Simulation summary

orthorhombic BrF3PdTl2 in #38, strained +4.5% in shear between [001] and [100] by GLLB-SC => harmonic mean of the directional hole effective masses 1.343 m_0
rhombohedral AlRhSr2 in #160 by PBEsol => θ_D from the mean sound velocity 154.4 K
orthorhombic Al3Cu12Ti in #42, under uniaxial strain of +1% in the [100] direction by PET-OMAD-S (machine-learned potential) => strain energy 0.733 meV atom⁻¹, σ (uniaxial, tension positive) 1.963 GPa
AgAlZrTe4 in I-4 by BEEF-vdW => mean atomic volume 36.3 Å3/atom
cubic HfO3Pb in #221 by G0W0+BSE (remark: doubtful: the result may have an error that comes from the set-up or the analysis) => median of the optical transition energies 5.348 eV
trigonal Cl6Tc in #162 by BEEF-vdW => density of states within about 0.2 eV of the Fermi energy 0.687 states/eV per atom, spin polarisation of the electronic states near the Fermi level 98.65 %, maximum spin magnetic moment on a single atom 0.913 Bohr magnetons
ε-NTi2, under uniaxial strain of -1.5% in the [001] direction by GFN1-xTB (tight binding) => mean atomic volume 12.3 Å3/atom; vs expt.: unstrained NTi2 (P42/mnm): volume = 12.37 Å³/atom (diffraction)
Li2NiIn in F-43m, on the lattice of Li2PtIn by PET-OMat-S (machine-learned potential) => longitudinal acoustic velocity (polycrystalline average) 3.675 km s⁻¹, polycrystalline transverse sound velocity 2.086 km s⁻¹, θ_D from the mean sound velocity 272.8 K
KGaS2 in I-42d by HSE06 => mass density 2.821 g/cm³, ⟨d_NN⟩ 2.498 Å, cell length a 6.886 Å, unit cell dimension c 8.586 Å, average distance from the K site to its 4 nearest neighbors 3.133 Å
orthorhombic CNb in #71 by r2SCAN => mean atomic volume 11.3 Å3/atom; vs expt.: CNb (Fm-3m): volume = 11.16 Å³/atom (diffraction)
tetragonal AgMn3Ti8 in #123 by PBEsol => heat of formation -0.15 eV/atom
trigonal ordered Sn0.5Si0.5O2 in #149, +1.5% biaxial strain parallel to (0001) by SCAN+rVV10 => effective mass of electrons 0.62 m_0
orthorhombic ordered Cd0.5Zn0.5Te in #25 by PBEsol => ΔE vs. I-42d order 7.345 meV atom⁻¹
monoclinic Ba3O6Sr2Zn in #5 by HSE06 => mean atomic volume 18.3 Å3/atom
trigonal AlGeSb in #164 by PET-MAD-S 1.6 (machine-learned potential) => isotropic shear modulus μ (Hill approximation) 27.76 GPa, Young's modulus (Voigt–Reuss–Hill average) 71.02 GPa, elastic stiffness coefficient c11 92.83 GPa, elastic stiffness coefficient c12 34.84 GPa, elastic stiffness coefficient c13 29.69 GPa, elastic stiffness coefficient c33 109.1 GPa
FrCrTe2 in R-3m, on the lattice of FrCrSe2 by r2SCAN => isotropic shear modulus μ (Hill approximation) 34.30 GPa, Young's modulus (Voigt–Reuss–Hill average) 90.49 GPa, elastic stiffness coefficient c11 126.5 GPa, elastic stiffness coefficient c12 49.10 GPa, elastic stiffness coefficient c13 66.45 GPa, elastic stiffness coefficient c33 137.3 GPa
Y4Zn3Ga in R-3m, at 1 GPa by r2SCAN => density of states within about 0.2 eV of the Fermi energy 0.769 states/eV per atom
monoclinic AgAl2Ba2O6 in #12 by LAK (remark: doubtful: it includes the strain energy of another functional's geometry) => heat of formation -2.64 eV/atom
orthorhombic MgSc3Se in #65 by MACE-MPA-0 (machine-learned potential) => frequency of the lowest Γ-point optical mode (negative values denote imaginary frequencies) -52.35 cm^-1
monoclinic Bi2O6W in #12, under uniaxial strain of -1.5% in the [010] direction by mBJ => effective mass of electrons 1.17 m_0
orthorhombic CdKMg3P3 in #25 by PET-OMat-S (machine-learned potential) (remark: without LO-TO splitting) => ω_max(Γ) 345 cm^-1
monoclinic C8H6Se2 in #14 by r2SCAN+D3(BJ) => heat of formation 0.10 eV/atom
cubic F6MnTi in #225, -1.5% (111) biaxial strain, out-of-plane dimension fixed by DD-r2SCANH => maximum spin magnetic moment on a single atom 4.669 Bohr magnetons
trigonal NTi6Y2 in #164, under an applied pressure of 1.5 GPa by r2SCAN => density of states within about 0.2 eV of the Fermi energy 0.986 states/eV per atom